Computed values

rutile SnO2 in P42/mnm
functional: PET-OMat-S (machine-learned potential)
remark: without LO-TO splitting
highest phonon wavenumber at q = 0 (without LO–TO splitting): 703 cm-1
measured: highest zone-centre phonon = 782 cm⁻¹ (rutile, single crystal, B2g)

yttrium indium nitride (YIn₂N₃) in P3̄m1, trigonal
functional: MACE-MPA-0 (machine-learned potential)
Hill-averaged shear modulus GH: 79.32 GPa
Young's modulus (Voigt–Reuss–Hill average): 202.1 GPa
elastic modulus C11: 273.4 GPa
elastic modulus C12: 98.46 GPa
elastic modulus C13: 77.82 GPa
elastic modulus C33: 287.4 GPa

rock salt ZnTe in Fm3̄m, cubic
functional: LDA
elastic modulus C44: 21.57 GPa
VRH Poisson's ratio: 0.324
isotropic aggregate VP: 3.849 km/s
polycrystalline transverse sound velocity: 1.962 km/s
Debye temperature from elastic constants: 232.5 K
measured: ZnTe (F-43m): Poisson's ratio = 0.3, longitudinal speed of sound = 3.8 km/s (298 K); ZnTe (phase not stated): Debye temperature = 220 K (calorimetric, T to 0 limit, from fit to heat capacity data)

lanthanum chromium germanide (LaCrGe₃) in P6₃/mmc, hexagonal, +1.5% (112̄0) biaxial strain
functional: PBE
a-axis lattice constant: 6.269 Å
c-axis lattice parameter: 5.845 Å
mass per unit volume: 6.902 g/cc
average nearest-neighbor distance: 2.643 Å
shortest Ge–neighbor distance in the first coordination shell: 2.524 Å
longest Ge–neighbour distance in the first coordination sphere: 2.663 Å
measured: unstrained LaCrGe3 (P63/mmc): a = 6.176, c = 5.745 Å (295 K, neutron powder diffraction)

lithium indium arsenide (Li₂InAs) in P6₃/mmc, hexagonal, under 2 GPa pressure
functional: PET-MAD-S 1.6 (machine-learned potential)
cell volume per atom: 20.7 Å³/atom

In5P4As in I-4
functional: GFN1-xTB (tight binding)
remark: without LO-TO splitting
highest phonon wavenumber at q = 0 (without LO–TO splitting): 348 cm-1

In₆PAs₅ in P3m1, trigonal, +1.2% (0001) biaxial strain
functional: GFN1-xTB (tight binding)
minimum optical phonon frequency ω_min at the Γ point (imaginary modes negative): 10.80 cm-1

Cu₂SSe in P3m1, trigonal, (0001) plane strained biaxially by +2%, remaining dimensions unchanged
functional: PET-OMat-S (machine-learned potential)
energy relative to the unstrained structure: 8.729 meV atom⁻¹
average in-plane normal stress (+ tensile, − compressive): 3.601 GPa